{"compound": "CdSnO2", "space_group": "P1", "method": "r²SCAN+D3(BJ)", "a [angstrom]": 5.516, "lattice parameter b [angstrom]": 5.521, "unit cell dimension c [angstrom]": 7.841}
{"compound": "PdPtTe₂Se₂", "space_group": "P2₁/c", "system": "Cl incorporated on the Te sublattice (Cl_Te), 1 in 8", "method": "r2SCAN", "a [angstrom]": 6.404, "lattice parameter b [angstrom]": 6.385, "unit cell dimension c [angstrom]": 6.456, "average nearest-neighbor distance at the 4-coordinate dopant site [angstrom]": 2.793, "atomic volume change ΔΩ/Ω0 [%]": -0.983}
{"compound": "Ti3TaC2", "space_group": "P63/mmc", "system": "P substituting for C, 1 in 16", "method": "r2SCAN", "a [angstrom]": 3.045, "unit cell dimension c [angstrom]": 19.69, "average nearest-neighbor distance at the 6-coordinate dopant site [angstrom]": 2.282, "atomic volume change ΔΩ/Ω0 [%]": 1.629}
{"compound": "PdSr₃Ca", "space_group": "Fmm2", "method": "PBEsol", "a [angstrom]": 8.426, "lattice parameter b [angstrom]": 8.427, "unit cell dimension c [angstrom]": 11.66, "ρ [g/cm³]": 3.283, "mean nearest-neighbour (NN) spacing [angstrom]": 2.901, "mean interatomic distance between palladium and its 6 nearest neighbouring atoms [angstrom]": 2.946}
{"compound": "VNbTa₆C₄", "space_group": "P3m1", "method": "r2SCAN", "a [angstrom]": 3.094, "unit cell dimension c [angstrom]": 19.55}
{"compound": "Ti4PdCu", "space_group": "P2/m", "method": "r2SCAN", "a [angstrom]": 4.143, "lattice parameter b [angstrom]": 4.150, "unit cell dimension c [angstrom]": 5.857, "ρ [g/cm³]": 6.371, "mean nearest-neighbour (NN) spacing [angstrom]": 2.738, "mean interatomic distance between copper and its 12 nearest neighbouring atoms [angstrom]": 2.805}
{"compound": "Al₆AuDy₂Si₄", "space_group": "R3̄m", "method": "PBEsol", "remark": "not the ground state", "a [angstrom]": 4.158, "unit cell dimension c [angstrom]": 50.40, "ρ [g/cm³]": 5.257, "mean nearest-neighbour (NN) spacing [angstrom]": 2.585, "separation of the closest pair of atoms [angstrom]": 2.498, "measured": "a = 4.19, c = 50.288 Å (293 K, diffraction)"}
{"compound": "enargite-type copper(I) tetrathiophosphate", "method": "r2SCAN", "a [angstrom]": 7.220, "lattice parameter b [angstrom]": 6.291, "unit cell dimension c [angstrom]": 6.038, "measured": "a = 7.282, b = 6.339, c = 6.075 Å (diffraction, on the paper's own axes)"}
{"compound": "CuTi₂H₂", "space_group": "I4/mmm", "system": "Ni incorporated on the Cu sublattice (Ni_Cu), 1 in 5", "method": "r2SCAN", "remark": "doubtful", "a [angstrom]": 3.010, "unit cell dimension c [angstrom]": 10.93}
{"compound": "weberite-type TaY₃O₇", "space_group": "C222₁", "method": "r2SCAN", "a [angstrom]": 7.503, "lattice parameter b [angstrom]": 10.50, "unit cell dimension c [angstrom]": 7.438, "ρ [g/cm³]": 6.344, "mean nearest-neighbour (NN) spacing [angstrom]": 2.094, "mean interatomic distance between tantalum and its 6 nearest neighbouring atoms [angstrom]": 1.981, "measured": "a = 7.424, b = 10.476, c = 7.452 Å (diffraction, on the paper's own axes)"}
{"compound": "Cu₂Pt₃Ba", "space_group": "P6/mmm", "method": "r2SCAN", "a [angstrom]": 5.518, "unit cell dimension c [angstrom]": 4.101}
{"compound": "CdZn4S2Se3", "space_group": "R3m", "method": "HSE06", "a [angstrom]": 4.015, "unit cell dimension c [angstrom]": 49.31, "ρ [g/cm³]": 4.884, "mean nearest-neighbour (NN) spacing [angstrom]": 2.416, "separation of the closest pair of atoms [angstrom]": 2.339}
{"compound": "Hf5Ru6Sn", "space_group": "Immm", "system": "Sc substituting for Hf (site 2 of 3), 20% Sc", "method": "r2SCAN", "a [angstrom]": 4.544, "lattice parameter b [angstrom]": 6.444, "unit cell dimension c [angstrom]": 13.63, "average nearest-neighbor distance at the 8-coordinate dopant site [angstrom]": 2.803, "atomic volume change ΔΩ/Ω0 [%]": -0.801}
{"compound": "HfTe3", "space_group": "P21/m", "method": "r²SCAN+D3(BJ)", "a [angstrom]": 5.880, "lattice parameter b [angstrom]": 3.912, "unit cell dimension c [angstrom]": 10.18, "measured": "a = 5.88, b = 3.9, c = 10.063 Å (monoclinic ZrSe3-type, 295 K, powder XRD, on the paper's own axes)"}
{"compound": "manganese aluminum (MnAl)", "space_group": "Pm3̄m", "system": "Cu incorporated on the Mn sublattice (Cu_Mn), 1 in 16", "method": "r2SCAN", "a [angstrom]": 3.024, "average nearest-neighbor distance at the 8-coordinate dopant site [angstrom]": 2.595, "atomic volume change ΔΩ/Ω0 [%]": -0.670}
{"compound": "NbZrCN", "space_group": "P3m1", "system": "O incorporated on the N sublattice (O_N), 25% O", "method": "r2SCAN", "a [angstrom]": 3.128, "unit cell dimension c [angstrom]": 5.521, "average nearest-neighbor distance at the 6-coordinate dopant site [angstrom]": 2.331, "atomic volume change ΔΩ/Ω0 [%]": 0.229}